[hybrid DFT (HSE06)] cubic K2TeBr6 (#225), -3% [001] uniaxial strain, lateral dimensions fixed: calculated band gap = 2.46 eV [measured: unstrained K2TeBr6 (P21/c): optical gap 2.17 eV (optical)]
[PBEsol+DMFT] CrFeNi6 (#123): calculated band gap = 0.00 eV
[hybrid DFT (HSE06)] Li6PO5Br (F-43m), +0.5% biaxial strain in the (001) plane: calculated band gap = 7.05 eV
[hybrid DFT (HSE06)] Rb3TaSeTe3 (#8), Cm-ordered, unlike-pair fraction 53% (remark: doubtful: a label or description may not fit the structure that was computed): calculated band gap = 2.20 eV
[hybrid DFT (HSE06)] HfWSe4 (#10), under biaxial strain of +0.75% in the (001) plane: calculated band gap = 0.00 eV
[DFT (r2SCAN)] ordered Hf0.5Ti0.5Te2 (#12): calculated band gap = 0.00 eV
[SCAN+rVV10] Ti5SnGa2O2 (#38): calculated band gap = 0.00 eV
[DFT (r2SCAN)] TiNbWRu3 (#99): calculated band gap = 0.00 eV
[hybrid DFT (HSE06)] Sn2MgO3 (Pmn21): calculated band gap = 1.97 eV
[DFT (r2SCAN)] ordered Hf0.5Zr0.5N (#59): calculated band gap = 0.00 eV
[DFT (PBEsol)] Sc4CSb2 (#139): calculated band gap = 0.00 eV
[HSE06+D3(BJ)] C12H12Cl4AgN2 (#2) (remark: doubtful: a missing or small moment may come from starting with too little spin, or none): calculated band gap = 0.00 eV
[DFT (r2SCAN)] Au6CuAl2 (#12), under biaxial strain of +2.4% in the (001) plane: calculated band gap = 0.00 eV
[hybrid DFT (HSE06)] Mg9Te2SeC9 (P-62m): calculated band gap = 0.62 eV
[LAK] YGe2TaO8 (#119), uniaxial strain ε = +1.5% along [001]: calculated band gap = 4.09 eV
[DFT-LDA] C26H26Br2N2O3 (#2): calculated band gap = 1.01 eV